| formula | symmetry | system | lab value | functional | remark | result |
|---|---|---|---|---|---|---|
| RuAl2 | P4/mmm | - | - | DFT (LDA) | - | cell volume per atom 16.4 Å3/atom |
| LiAuS | Cmcm, orthorhombic | - | - | DFT (PBEsol) | - | polycrystalline transverse sound velocity 1.175 km/s; Debye characteristic temperature from elastic data 147.6 K |
| Hf3Zn2In | P4/mmm, tetragonal | uniaxially strained by +0.5% along [001] | - | DFT (r2SCAN) | - | mean transverse normal strain -0.191 % |
| Ag2HgGeTe4 | I-42m, tetragonal | biaxially strained by +0.5% in the (100) plane | - | DFT (PBEsol) | - | calculated electronic band gap 0.00 eV |
| Cu4Zn3Al | I4/mmm, tetragonal | - | - | hybrid DFT (HSE06) | - | formation energy -0.16 eV atom⁻¹ |
| ordered NaCd0.5Zn1.5Al0.5Ga0.5Se4 | P1, triclinic | lattice fixed to that of Na2CdZn3AlGaS8 | - | hybrid DFT (HSE06) | doubtful: this method may have relaxed the cell to another structure than the given one | calculated minimum direct band gap 2.987 eV |
| Pd3CuZn2 | P4/mmm, tetragonal | - | - | HSE12s | - | near-Fermi-level density of states (DOS, window half-width ≈ 0.2 eV) 0.229 states/eV per atom |
| sphalerite zinc selenide | - | - | volume 22.76 Å³/atom (diffraction) | optB88-vdW | - | cell volume per atom 24.0 Å3/atom |
| AgCuCdPbSe4 | I-4, tetragonal | - | - | PET-OMat-S (machine-learned potential) | - | bulk modulus 45 GPa |
| AgNiP | P-6m2, hexagonal | - | - | DFT (PBEsol) | - | cell volume per atom 14.2 Å3/atom |
| Ta4GaC2As | P-6m2, hexagonal | - | - | SCAN | - | cell volume per atom 14.0 Å3/atom |
| InAl4N2As3 | R3m, rhombohedral | lattice fixed to that of InGa4N2As3 | - | DFT (r2SCAN) | - | near-Fermi-level density of states (DOS, window half-width ≈ 0.2 eV) 0.059 states/eV per atom |
| Sc3H2FBr3I3 | Cm, monoclinic | - | - | DFT (LDA) | doubtful: it includes the strain energy of another functional's geometry | formation energy -1.85 eV atom⁻¹ |
| KIrS2 | P-3m1, trigonal | - | - | WC | - | direction-averaged hole mass mh (harmonic mean) 0.921 m_e |
| Ag2SnTe3 | Imm2, orthorhombic | - | - | DFT (r2SCAN) | - | near-Fermi-level density of states (DOS, window half-width ≈ 0.2 eV) 0.108 states/eV per atom |
| MgBeHg2S4 | I-42m, tetragonal | - | - | HISS | - | cell volume per atom 21.4 Å3/atom |